Computed values

With r2SCAN meta-GGA, we obtain for Zr2PbB2 (P-6m2) a volume of 16 Å³/atom.

With r2SCAN+rVV10, we obtain for KCaOs4P4 (Cmmm) a net moment of 0.0 μB/atom.

With r2SCAN meta-GGA, we obtain for LiScHfS3 (P3m1) an energy of formation of -1.8 eV/atom.

With r2SCAN+U, we obtain for MgV4O5 (P3m1) a density of 5.16 g/cm³ and an energy above competing phases of 22 meV/atom.

In experiments on RbAg2FeV2O8 (P-3), the ordered moment is 3.3 μB (for Fe, 1.5 K, neutron powder diffraction). With r2SCAN+U, we obtain for RbAg2FeV2O8 (P-3) a largest atomic moment of 4.03 μB, a magnetisation of 0.00 T and a lead of parallel spins over the best other order of -1 meV per magnetic atom.

With DFT (PBE), we obtain for TcMnBe2 (P4/nmm) a volume of 11 Å³/atom.

In experiments on CoF3 (R-3c), the ordered moment is 4.4 μB (for Co, 4.2 K). With PBE+U, we obtain for CoF3 (C2/c) a largest atomic moment of 3.00 μB, a magnetisation of 0.00 T and a lead of parallel spins over the best other order of -173 meV per magnetic atom.

Measurements on Mg2Si (Fm-3m) find a formation enthalpy of -67 kJ/mol. With DFT (PBE), we obtain for Mg2Si (Cmc21) an energy of formation of 0.0 eV/atom.

With HSE06 hybrid DFT, we obtain for Rb2NiPdF6 (R3m) a band gap by HSE06 of 4.06 eV.

With PBEsol, on the structure from r2SCAN, we obtain for KCdAu3(CN)6 (P312) an electronic permittivity in PBEsol of 3.56.

Calculations on K3TiAs2 (Ibam) with r2SCAN meta-GGA yield a largest atomic moment of 0.84 μB, a magnetisation of 0.06 T and a lead of parallel spins over the best other order of -0.2 meV per magnetic atom.

Calculations on EuVO4 (I41/amd) with DFT (PBEsol) yield an energy to lift an f electron into the empty bands, in the Hubbard-I limit of 7.9 eV.